Calculated properties

- La3In2 in Immm: r2SCAN E_form -0.55 eV per atom
- La2N in R-3m, spin polarization neglected: r2SCAN E_form -0.99 eV per atom
- Cd8Si8Sb15S in C2: r2SCAN average volume per atom 29.9 Å³/atom
- Zn3InGaO6 in R3m: r2SCAN density 6.11 g/cm³, formation energy with respect to competing phases 15 meV/atom, E_coh 4.19 eV per atom
- Hf4Co2Cd5 in P2/m, interstitial P: r2SCAN change in total magnetization of the cell upon insertion of one P atom 0.00 μB
- Y7InMo8F48 in R-3: r2SCAN+U (remark: the magnetic order is undecided) total magnetic moment per atom 0.00 μ_B/atom
- La3HgO2 in P-3m1, (01-13) face: r2SCAN surface energy 0.73 J/m^2
- ZrCuGa2 in P4/mmm: r2SCAN density 7.64 g/cm³, formation energy with respect to competing phases 23 meV/atom, E_coh 4.29 eV per atom, Fermi-level density of states 0.32 per eV per atom
- Mg2CdSeS2 in Cmc21, (100) surface: r2SCAN surface energy 0.48 J/m^2
- Ti5VC3 in C2/m, (0 0 1) face: r2SCAN surface energy 2.73 J/m^2
- ScGa11Al4P16 in I-42m: r2SCANh total magnetic moment per atom 0.00 μ_B/atom
- LaRhO3 in Pnma: a fit to the RPA's screening (on r2SCAN's bands) inverse range of the dielectric screening 1.43 Å⁻¹
- LiNbO3-type MgGeO3: HSE06 calculated min. direct gap 4.71 eV, calculated fundamental gap including spin–orbit effects 4.64 eV; vs measured: MgGeO3 (Pbca): optical gap 5.68 eV (polycrystal, 295 K, diffuse reflectance)
- Co4Zn in I4/m, (121) surface: RPBE H adsorption energy (RPBE) -0.47 eV, RPBE-calculated adsorption energy E_ads for OH -0.13 eV, RPBE adsorption energy of H relative to that of OH -0.34 eV
- Ba4ZrAs4 in P-43n: r2SCAN+rVV10 bulk elastic modulus 41 GPa
- BaMnTeO6 in P312: r2SCAN average volume per atom 14.6 Å³/atom